{"formula": "monoclinic C26H12F2N2O4", "sg": "P2_1/c, monoclinic", "case": "under 0.5 GPa", "xc": "SevenNet-0+D3(BJ) (machine-learned potential)", "remark": "doubtful: it relaxed to a cell whose proportions differ from the given one's by over 8%", "volume [Å³/atom]": 9.7, "observed": "C26H12F2N2O4 (P21/c) at ambient pressure: volume = 10.64 Å³/atom (295 K, diffraction)"}
{"formula": "tetragonal K1 Na2 O4 P1", "sg": "I-42m, tetragonal", "xc": "r²SCAN", "computed band gap [eV]": 5.11}
{"formula": "monoclinic K1 La2 Nb1 O6", "sg": "C2/m, monoclinic", "xc": "SevenNet-0 (machine-learned potential)", "formation energy [eV/atom]": -3.05}
{"formula": "monoclinic Ag2 Au2 Sn1", "sg": "C2/c, monoclinic", "xc": "PET-OMat-S (machine-learned potential)", "bulk modulus [GPa]": 84}
{"formula": "tetragonal In1 La1 Mg2 Si1", "sg": "I4mm, tetragonal", "xc": "M06-SX", "computed band gap [eV]": 0.00}
{"formula": "hexagonal Ca1 Si1 Zn1", "sg": "P6_3/mmc, hexagonal", "xc": "r²SCAN", "lattice constant a [Å]": 4.197, "lattice constant c [Å]": 8.293, "density [g/cm³]": 3.505, "mean distance to the nearest neighbour [Å]": 2.679, "shortest distance from Zn to its first shell of neighbours [Å]": 2.423, "longest distance from Zn to its first shell of neighbours [Å]": 2.423}
{"formula": "monoclinic Ag2 O4 Si1 Zn1", "sg": "C2/m, monoclinic", "xc": "GAM", "volume [Å³/atom]": 12.2, "observed": "Ag2 O4 Si1 Zn1 (Pc): volume = 12.98 Å³/atom (diffraction)"}
{"formula": "orthorhombic Cd1 Ta1", "sg": "Cmme, orthorhombic", "xc": "LDA", "density of states within about 0.2 eV of the Fermi level [states/eV per atom]": 0.517, "mean Fermi velocity [10⁵ m/s]": 4.957}
{"formula": "Sn2Pb3S2Se3", "sg": "R3m", "xc": "PET-OMat-S (machine-learned potential)", "volume [Å³/atom]": 28.0}
{"formula": "tetragonal CHN", "case": "under 1 GPa", "xc": "r²SCAN+D3(BJ)", "remark": "doubtful", "electron effective mass [m_e]": 1.56}
{"formula": "tetragonal Cr6 Mo1 Nb1", "sg": "P4/mmm, tetragonal", "case": "applied [100]–[001] shear of +2.25%", "xc": "GGA-PBEsol", "density of states within about 0.2 eV of the Fermi level [states/eV per atom]": 0.554, "energy relative to the unstrained cell [meV/atom]": 1.824, "shear stress [GPa]": 2.092}
{"formula": "tetragonal Cu1 Ga2 V1", "sg": "P4/mmm, tetragonal", "xc": "PBEsol+DMFT", "largest lasting moment of a d shell in the paramagnet [μB]": 0.279, "largest instantaneous moment of a d shell [μB]": 1.905, "mass enhancement of the quasiparticles": 1.295}
{"formula": "CO2", "sg": "R-3m", "xc": "mTASK", "median energy of the optical transitions [eV]": 11.37}
{"formula": "wurtzite InSb", "sg": "P6_3mc, hexagonal", "case": "uniaxial strain ε = +2.4% along [0001]", "xc": "GGA-PBEsol", "energy relative to the unstrained cell [meV/atom]": 4.599, "uniaxial stress, positive in tension [GPa]": 1.774}
{"formula": "tetragonal Mo5 Ti2", "sg": "I4/mmm, tetragonal", "xc": "HSE", "computed band gap [eV]": 0.00}
{"formula": "Ti4NiAg", "sg": "P4/mmm", "case": "+1% biaxial strain in the (110) plane", "xc": "EAM (force field)", "energy relative to the unstrained cell [meV/atom]": 1.291, "mean in-plane stress, positive in tension [GPa]": 1.219}
{"formula": "orthorhombic Ga1 In2 N4 Sc1", "sg": "Amm2, orthorhombic", "xc": "HSE", "computed smallest direct gap [eV]": 1.807}
{"formula": "orthorhombic Ga5 N6 Sc1", "sg": "Pmm2, orthorhombic", "xc": "r²SCAN", "hole mass (harmonic mean over directions) [m_e]": 0.512, "shear modulus (Hill average) [GPa]": 87.59, "Young's modulus (Hill average) [GPa]": 225.9, "Poisson's ratio (Hill average)": 0.290, "longitudinal speed of sound in a polycrystal [km/s]": 7.308}
{"formula": "MgHg2STe2", "sg": "P3m1", "xc": "PET-MAD-S 1.6 (machine-learned potential)", "volume [Å³/atom]": 31.2}
{"formula": "tetragonal Ag1 Cu1 F2 S2 Sr2", "sg": "P-4m2, tetragonal", "xc": "GW (G0W0@PBE)", "computed smallest direct gap [eV]": 2.179, "median energy of the optical transitions [eV]": 7.125}
{"formula": "tetragonal Mg4 S1 Se2 Te1", "sg": "I-42m, tetragonal", "xc": "optB88-vdW", "remark": "doubtful: it includes the strain energy of another functional's geometry", "formation energy [eV/atom]": -1.32}
{"formula": "trigonal Hg3 Mg5 S7 Se1", "sg": "P3m1, trigonal", "case": "biaxial ε_∥ = +2%, (0001) plane", "xc": "SevenNet-l3i5 (machine-learned potential)", "energy relative to the unstrained cell [meV/atom]": 5.370, "mean in-plane stress, positive in tension [GPa]": 1.693}
{"formula": "monoclinic C4H4FN3O", "sg": "P2_1/c, monoclinic", "xc": "LDA", "electron effective mass [m_e]": 3.28}
{"formula": "tetragonal Ba1 Mg2 Ni3", "sg": "P4/mmm, tetragonal", "xc": "GGA-PBEsol", "remark": "without LO-TO splitting", "highest zone-center phonon [cm-1]": 317}